Compound	Symmetry	Case	Theory	Remark	Highest phonon wavenumber at q = 0 (without LO–TO splitting) [cm⁻¹]	experiment
Zn2CuLaSi	Imm2, orthorhombic	-	PET-OMAD-S (machine-learned potential)	without LO-TO splitting	300	-
PtGe4	P3121, trigonal	-	SevenNet-0 (machine-learned potential)	without LO-TO splitting	194	-
Zn3Hg2STe4	R3m, rhombohedral	-	PET-MAD-S 1.6 (machine-learned potential)	without LO-TO splitting	298	-
Nb8Pd	Fmmm	-	MACE-MPA-0 (machine-learned potential)	without LO-TO splitting	200	-
Ti4Ta3	I4/mmm, tetragonal	-	DFT (PBEsol)	without LO-TO splitting	218	-
ZnCoNb2	P4/mmm, tetragonal	-	PET-OMat-S (machine-learned potential)	without LO-TO splitting	210	-
GaIn2KI4	P2/m, monoclinic	-	r2SCAN meta-GGA	without LO-TO splitting	123	-
CuIr2Zr3	Cmmm, orthorhombic	-	SevenNet-l3i5 (machine-learned potential)	doubtful: it relaxed to a cell whose proportions differ from the given one's by over 8%; without LO-TO splitting	189	-
LiAlZr2O6	Pmm2	-	SevenNet-l3i5 (machine-learned potential)	without LO-TO splitting	784	-
In2Zr2C	R-3m, rhombohedral	-	DFT (PBEsol)	without LO-TO splitting	591	-
Al8Mo	I4/mmm, tetragonal	-	PET-OMat-S (machine-learned potential)	without LO-TO splitting	326	-
Sc2GaAlN4	I-4	-1.5% uniaxial strain along [110]	DFT (PBEsol)	without LO-TO splitting	646	-
hieratite (K2SiF6)	-	-	DFT (PBEsol)	without LO-TO splitting	724	highest zone-centre phonon = 740 cm⁻¹ (powder, infrared absorption in Nujol mull)
Ta8CoPd3	P4/mmm	-	MACE-MPA-0 (machine-learned potential)	without LO-TO splitting	137	-
AlSc2YN4	Pmmm, orthorhombic	-	DFT (PBEsol)	without LO-TO splitting	638	-
InAuSb	I4mm, tetragonal	-	MACE-MPA-0 (machine-learned potential)	without LO-TO splitting	93	-
AlFe2Ti	P4/mmm, tetragonal	-	PET-OMat-S (machine-learned potential)	without LO-TO splitting	345	-
TaHf	Pm-3m, cubic	biaxial ε_∥ = -1.5%, (001) plane	DFT-LDA	without LO-TO splitting	151	-
Ni3Ru3IrMo	P-4m2, tetragonal	-	r2SCAN meta-GGA	without LO-TO splitting	231	-
TaRb2SBr5	I4mm, tetragonal	-	PET-OMAD-S (machine-learned potential)	without LO-TO splitting	461	-
Ge7Si	P-4m2	+2% uniaxial strain along [100]	DFT (PBEsol)	without LO-TO splitting	380	-
Ru2ZrN	P4/nmm, tetragonal	-	HSE06 hybrid DFT	doubtful; without LO-TO splitting	604	-
Sn6N6TeS2	P-31m	-	PET-MAD-S 1.6 (machine-learned potential)	without LO-TO splitting	660	-
weberite-type NbLa3O7	Pnma, orthorhombic	biaxial ε_∥ = -2.4%, (100) plane	r2SCAN meta-GGA	without LO-TO splitting	805	-
InPd2Hf	P4/mmm, tetragonal	-	r2SCAN meta-GGA	without LO-TO splitting	163	-
Cs2ScAlC4O12	P-1	-	SevenNet-0 (machine-learned potential)	without LO-TO splitting	1523	-
ZnCaBaP2	Cmc21, orthorhombic	-	PET-OMat-S (machine-learned potential)	without LO-TO splitting	276	-
CuPdLa2Sb2O2	P-4m2, tetragonal	-	MACE-MPA-0 (machine-learned potential)	without LO-TO splitting	367	-
Al4InCo	Pm, monoclinic	-	MACE-MPA-0 (machine-learned potential)	without LO-TO splitting	337	-
SnAl4Pt	P4/mmm, tetragonal	-	HSE06 hybrid DFT	without LO-TO splitting	364	-
ordered Sn0.75Si0.25O2	I-42m, tetragonal	-	r2SCAN meta-GGA	without LO-TO splitting	852	-
C14H14N4O6	P-1, triclinic	-	PET-OMat-S+D3(BJ) (machine-learned potential)	without LO-TO splitting	3368	-